Task: estimate the SCAN result for Ca3Nb2O8 (#12).
Answer: mh* (harmonic average over directions) 2.527 mₑ

Q: What does PET-MAD-S 1.6 (machine-learned potential) give for ordered Hf1.5Zr0.5Se3 (#148)?
A: The average volume per atom is 23.3 A^3/atom.

Task: estimate the DFT (LDA) result for nickel on the aluminum site (NiAl) (site 1 of 2) in ordered Ga0.75Al0.25P (#156) (1 in 6).
Answer: total magnetic moment per cell 0.974 Bohr magnetons and largest atomic spin magnetic moment 0.428 Bohr magnetons

Q: What does DFT (LDA) give for a (1 0 0) slab of LaCoPO (#129) (7.8 Å film)?
A: The magnetic moment per atom is 0.00 μB/atom.

Task: estimate the HSE12 result for SrMg11Ni (#12).
Answer: N(E) within ~0.4 eV of EF 0.427 states/eV per atom

Q: What does SCAN+rVV10 give for CsRbH2BrCl3 (#5)?
A: The average volume per atom is 28.5 A^3/atom.

Task: estimate the DFT (r2SCAN) result for a neutral vacant thallium site (VTl) in TlCdZrF7 (#63) (40-atom cell).
Answer: mean outward relaxation of the nearest neighbours around the defect 0.183 angstrom and largest displacement of a host atom 0.473 angstrom

Q: What does HSE12s give for Ta11Mo5 (#6)?
A: The N(E) within ~0.4 eV of EF is 0.886 states/eV per atom.

Q: What does hybrid DFT (HSE06) give for copper on the nickel site (CuNi) in Ca4Ni (#166) (1 in 7)?
A: The N(E) within ~0.4 eV of EF is 0.607 states/eV per atom.

Task: estimate the DFT (r2SCAN) result for a (10-10) slab of Nb6CN2 (#162) (9.2 Å film).
Answer: average nearest-neighbour interatomic distance 2.103 angstrom, slab thickness between the outermost nuclei 7.658 angstrom and separation of the closest pair of atoms 2.000 angstrom

As measured, WSSe (P3m1) has an optical gap of 1.84 eV (film, 1 layer, photoluminescence band centre).
Task: estimate the r2SCAN+D3(BJ) result for bromine on the sulfur site (BrS) in WSSe (#187) (1 in 8).
Answer: calculated largest spacing between adjacent energy levels near the Fermi level 0.589 eV and calculated electronic gap between occupied and empty levels 0.000 eV

Task: estimate the MS2 result for HgPbTe2 (P4/mmm).
Answer: average volume per atom 30.3 A^3/atom

Task: estimate the DFT-PBEsol result for AgCdGaTe3 (#8).
Answer: average volume per atom 31.4 A^3/atom

Q: What does DFT-PBEsol give for C substituting for N in InGa3N2As2 (Cmm2) (1 in 8)?
A: The N(E) within ~0.4 eV of EF is 0.179 states/eV per atom.

Task: estimate the PET-MAD-S 1.6+D3(BJ) (machine-learned potential) result for Hf3S2Se2Te2 (#5) (remark: without LO-TO splitting).
Answer: highest Γ-point phonon frequency 304 cm^-1

Task: estimate the B3LYP result for calcium on the gallium site (CaGa) in Ga2S2Te (#109) (6.25% Ca).
Answer: total magnetic moment per cell 1 Bohr magnetons and largest atomic spin magnetic moment 0.542 Bohr magnetons

Q: What does hybrid DFT (HSE06) give for calcium on the vanadium site (Ca_V) in D022 VAl3 (1 in 9)?
A: The substitution energy is 3.04 eV.

Q: What does HSEsol give for a (0 1 0) slab of Au6CuAl2 (#69) (11.2 Å film)?
A: The N(E) within ~0.2 eV of EF is 0.245 states/eV per atom.

Q: What does r2SCAN+rVV10 give for cadmium on the gallium site (CdGa) (next to 12 Fe and 2 Ga) in Fe13Ga3 (#38) (1 in 6) (remark: doubtful: it includes the strain energy of another functional's geometry)?
A: The substitution energy is 1.66 eV.

Task: estimate the DFT (LDA) result for a (1 0 0) slab of CsCo2S2 (#139) (7.4 Å film).
Answer: N(E) within ~0.2 eV of EF 0.678 states/eV per atom and largest atomic spin magnetic moment 0.000 Bohr magnetons

Task: estimate the DFT (r2SCAN) result for a (0 1 0) slab of CsH2N (#11) (10.4 Å film).
Answer: surface energy σ 0.17 J/m²

Task: estimate the PET-OMat-S (machine-learned potential) result for the (110) surface of HfTi2V2N5 (I4/mmm) (4.2 Å film).
Answer: surface energy σ 0.98 J/m²

Q: What does r2SCAN+rVV10 give for a neutral vacant germanium site (VGe) (next to 3 Te) in Ge2Bi2STe4 (#160) (36-atom cell, from the pure elements)?
A: The E_form is 0.67 eV.

Task: estimate the TASK result for iodine on the bromine site (IBr) (site 2 of 3) in a sheet of AuAlClBr3 (1 in 18) (remark: doubtful).
Answer: E_vac − E_CBM 2.76 eV